DFT results

| crystal | symmetry | case | functional | remark | result | measured |
|---|---|---|---|---|---|---|
| LiZnSb | Pmmn | Sr substituting for Li, under +0.5% of biaxial strain in the (100) plane, 1 in 8 | LAK | - | density of states N(E) averaged over approximately EF ± 0.4 eV 0.096 states/eV per atom | - |
| ScAlN2 | P3m1 | - | DFT (r2SCAN) | - | lattice parameter a 3.299 angstrom; c lattice constant 15.76 angstrom | - |
| copper germanium selenide | Cc | neutral selenium vacancy (VSe) (site 3 of 3), relative to the pure elements, supercell of 36 atoms | r2SCAN+D3(BJ) | doubtful: it includes the strain energy of another functional's geometry | formation enthalpy 1.90 eV | - |
| niobium(IV) sulfide(110) | P4₂/mnm | slab thickness = 8.5 Å | DFT (PBE) | doubtful: it includes the strain energy of another functional's geometry | surface formation energy 0.26 J m⁻² | - |
| AlB2-type Ga₂Ca(11-20) | P6/mmm | slab thickness = 4.3 Å | DFT (PBEsol) | doubtful: it includes the strain energy of another functional's geometry | surface formation energy 1.01 J m⁻² | - |
| monoclinic scandium(III) oxide | - | - | PET-MAD-S 1.6 (machine-learned potential) | - | mean atomic volume 11.1 Å³ per atom | Sc2O3 (Ia-3): volume = 11.89 Å³/atom (296 K, diffraction) |
| AlGaIn₂Sb₄(010) | Cm | slab thickness = 6.8 Å | DFT (r2SCAN) | - | valence band maximum below the vacuum level 4.89 eV | - |
| zinc-blende ZnO | - | neutral hydrogen at an interstitial site (Hᵢ), O-rich limit, 32-atom supercell | DFT (r2SCAN) | doubtful | formation enthalpy 1.41 eV | - |
| CuCoCr(110) | Imm2 | slab thickness = 10.1 Å | DFT (PBE) | doubtful | surface formation energy 2.39 J m⁻² | - |
| ZnMg₃S₃Se | Amm2 | - | DFT (PBEsol) | - | calculated bandgap energy 2.43 eV | - |
| Mn₂KAs₂ | I4/mmm | aluminum-for-manganese substitution (AlMn), site fraction 1/10 | PET-OMat-S (machine-learned potential) | - | energy of substitution 0.10 eV | - |
| tetragonal AGS(110) | - | slab thickness = 6.0 Å | DFT (PBE) | - | calculated minimum direct energy gap 1.787 eV | bulk AgGaS2 (chalcopyrite, I-42d): band gap = 2.73 eV (300 K) |
| VSSe | P63mc | sheet, 4 layers | PBE+D3(BJ) | - | mean nearest-neighbour distance 2.391 angstrom; distance between the outermost atomic planes 21.10 angstrom; mean interlayer distance 6.001 angstrom | - |
| AuTl2 | I4/mcm | - | DFT (r2SCAN) | - | density of states N(E) averaged over approximately EF ± 0.4 eV 0.411 states/eV per atom | - |
| ordered PbTe₀.₅S₀.₅ | R-3m | boron-for-sulfur substitution (BS), site fraction 1/7 | DFT (PBEsol) | - | lattice parameter a 4.332 angstrom; c lattice constant 21.05 angstrom; average distance from the dopant site to its 6 nearest neighbors 2.728 angstrom; relative change in mean atomic volume -2.676 % | - |
| ordered AlAs₀.₅Sb₀.₅(11-20) | R3m | slab thickness = 8.5 Å | DFT (PBE) | - | valence band maximum below the vacuum level 5.06 eV | - |